First-principles data

| Crystal | Symmetry | System | Theory | Remark | Result | experiment |
|---|---|---|---|---|---|---|
| SnSe2 | R-3m | at a pressure of 3 GPa | vdW-DF3-opt1 | without LO-TO splitting | top zone-centre optical mode 242 cm⁻¹ | - |
| ordered PbGe0.5Sn0.5 | Pmm2 | - | rev-vdW-DF2 | - | formation energy 0.24 eV per atom | - |
| KCsAsH | P3m1 | - | LDA | doubtful: it relaxed to a cell whose proportions differ from the given one's by over 8% | hole effective mass (harmonic mean over directions) 1.224 m_e | - |
| AlNi2 | Fd-3m | - | GGA-PBEsol | - | average volume per atom 11.8 Å³ per atom | - |
| Zr2SiPTe2 | P-4m2 | - | rVV10 | - | formation energy -0.82 eV per atom | - |
| BiCu2LiS4 | I-42m | - | PET-MAD-S 1.6 (machine-learned potential) | - | frequency of the lowest Γ-point optical mode (negative values denote imaginary frequencies) 73.63 cm⁻¹ | - |
| CrB-type YGe | - | - | SG4 | - | theoretical band gap E_g 0.00 eV | band gap 0 eV (metallic, no gap) |
| Al2AgAsTe2 | I-4m2 | - | PET-MAD-S 1.6 (machine-learned potential) | - | frequency of the lowest Γ-point optical mode (negative values denote imaginary frequencies) 39.80 cm⁻¹; lattice thermal conductivity at 300 K, averaged over x, y and z 3.114 W/m·K; lattice thermal conductivity κ_⊥ (normal to c) at 300 K 3.840 W/m·K; isotopically pure lattice thermal conductivity κ_pure at 300 K, averaged over x, y and z 3.144 W/m·K | - |
| AuCoS2 | R-3m | - | SCAN | doubtful: it includes the strain energy of another functional's geometry | formation energy -0.52 eV per atom | - |
| Li3ClI2 | Imm2 | - | r²SCAN | - | theoretical band gap E_g 4.78 eV | - |
| TeSeO6 | Pnn2 | - | MACE-MPA-0 (machine-learned potential) | - | formation energy -0.68 eV per atom | - |
| RaAs2O6 | P-31m | - | r²SCAN | without LO-TO splitting | top zone-centre optical mode 745 cm⁻¹ | - |
| ScGe2SbSe5 | Cm | - | GGA-PBEsol | - | formation energy -0.62 eV per atom | - |
| Cs2KRbCa4Sb4 | I4mm | - | optB88-vdW | - | bulk modulus B 19 GPa | - |
| α-Mg3Sb2 | - | +1% [0001] uniaxial strain | PBEsol+D3 | - | theoretical band gap E_g 0.21 eV | unstrained Mg3Sb2 (P-3m1): band gap 0.82 eV (0 K) |
| SnCaAs2O8 | C2/m | - | r²SCAN | doubtful | hole effective mass (harmonic mean over directions) 2.123 m_e | - |
| PtMnTiHf | P4mm | - | WC | - | N(E) within ~0.2 eV of E_F 0.653 states/eV per atom; ⟨v_F⟩ 3.780 10⁵ m/s | - |
| InLuSe2 | R3m | - | HSE06 | - | theoretical band gap E_g 1.06 eV | - |
| CaCdO2 | R-3m | - | GGA-PBEsol | - | electron band mass 0.29 m_e | - |
| Zn2Pd3Ti | P4/mmm | - | r2SCAN+D3(BJ) | - | magnetic moment per atom 0.13 μ_B/atom | - |
| TaPd3 | Pmmn | on the lattice of TaNi3 | r²SCAN | - | frequency of the lowest Γ-point optical mode (negative values denote imaginary frequencies) 152.0 cm⁻¹ | - |
| NiRu2 | P-3m1 | +0.8% (0001) biaxial strain | TM | - | N(E) within ~0.2 eV of E_F 1.437 states/eV per atom; ⟨v_F⟩ 3.532 10⁵ m/s; energy relative to the unstrained structure 3.043 meV per atom; mean biaxial stress (tension positive) 5.054 GPa | - |
| LiCu3TiSe4 | P-43m | - | r²SCAN | - | frequency of the lowest Γ-point optical mode (negative values denote imaginary frequencies) 69.04 cm⁻¹ | - |
| KYS2 | P-3m1 | - | HSE06 | - | average volume per atom 26.2 Å³ per atom | KYS2 (R-3m): volume 25.54 Å³/atom (293 K, diffraction) |
| Pd3Rh | I4/mmm | using the RhCu3 cell parameters | LDA+SOC | - | N(E) within ~0.2 eV of E_F 1.617 states/eV per atom | - |
| PbSn2Ir3 | R32 | - | r2SCAN+SOC | - | N(E) within ~0.4 eV of E_F 0.515 states/eV per atom; IrSn–IrPb mixing energy (P63/mmc endmembers as reference) 2.790 meV per atom | - |
| Rh2NiTi3 | P4/mmm | - | GGA-PBEsol | - | bulk modulus B 198 GPa | - |
| AuCa2As | Fm-3m | - | HSE06 | - | frequency of the lowest Γ-point optical mode (negative values denote imaginary frequencies) 63.14 cm⁻¹ | - |
| ordered RuAl0.75In2.25 | P1 | -1.2% (001) biaxial strain | r2SCAN+D3(BJ)-ATM | - | theoretical band gap E_g 0.00 eV | - |
| InGa2AsSb2 | Imm2 | +4.5% [001] uniaxial strain | r²SCAN | - | average volume per atom 29.3 Å³ per atom | - |
| CaBa2F6 | Immm | - | GGA-PBEsol | - | frequency of the lowest Γ-point optical mode (negative values denote imaginary frequencies) 83.27 cm⁻¹; mean high-frequency relative permittivity 2.411; zero-frequency electronic refractive index (directional average) 1.553 | - |
| NbCo2Cu | Fm-3m | +1.5% biaxial strain in the (001) plane | r²SCAN | - | density 9.274 g/cm3; mean nearest-neighbour distance 2.518 angstrom; shortest Nb nearest-neighbour distance 2.518 angstrom; largest Nb–ligand distance in the first coordination shell 2.518 angstrom; out-of-plane strain ε_⊥ for the (001) orientation -2.128 % | - |